According to HSE, CsI in Pm-3m (on the lattice of CsBr) has a computed smallest direct gap of 5.026 eV. In the lab, unstrained CsI (Pm-3m) shows a band gap of 6.2 eV.
At the LDA level, zinc-blende SiGe (+2% uniaxial deformation along [111], cell otherwise fixed) shows a hole mass (harmonic mean over directions) of 0.126 m_e, an energy relative to the unstrained cell of 4.657 meV/atom and a uniaxial stress, positive in tension of 3.574 GPa.
According to PET-OMAD-S (machine-learned potential), tetragonal calcium titanate in #140 (-3% uniaxial deformation along [110], cell otherwise fixed) has an energy relative to the unstrained cell of 10.50 meV/atom and a uniaxial stress, positive in tension of -10.60 GPa.
According to GGA-PBEsol, akimotoite (magnesium metasilicate) in #148 (ε_[0001] = +1%, uniaxial) has a lattice constant a of 4.740 Å, a lattice constant c of 13.73 Å, a density of 3.745 g/cm³, a mean distance to the nearest neighbour of 1.819 Å, a shortest distance from Si to its first shell of neighbours of 1.774 Å and a longest distance from Si to its first shell of neighbours of 1.831 Å. Experimentally, unstrained MgSiO3 (akimotoite, R-3) has a = 4.744, c = 13.566 Å (298 K). Experimentally, unstrained MgSiO3 (ilmenite type, R-3) has a density of 3.81 g/cm³ (from unit cell).
According to GGA-PBE, CsCl-type MnHg in Pm-3m (-1.5% biaxial strain in the (111) plane) has a net moment of 0.0 μB/atom.
According to PBE+D3(BJ), LiAgF₂ in #166 has a hole mass (harmonic mean over directions) of 1.108 m_e.
According to PBE+U, alpha-HMnO₂ (relaxed from Pnma) (remark: not the ground state) has a net moment of 1.0 μB/atom.
At the r2SCAN+rVV10 level, CsAg₃O₂ in #164 (under biaxial strain of +0.8% in the (0001) plane) shows a computed band gap of 1.6 eV.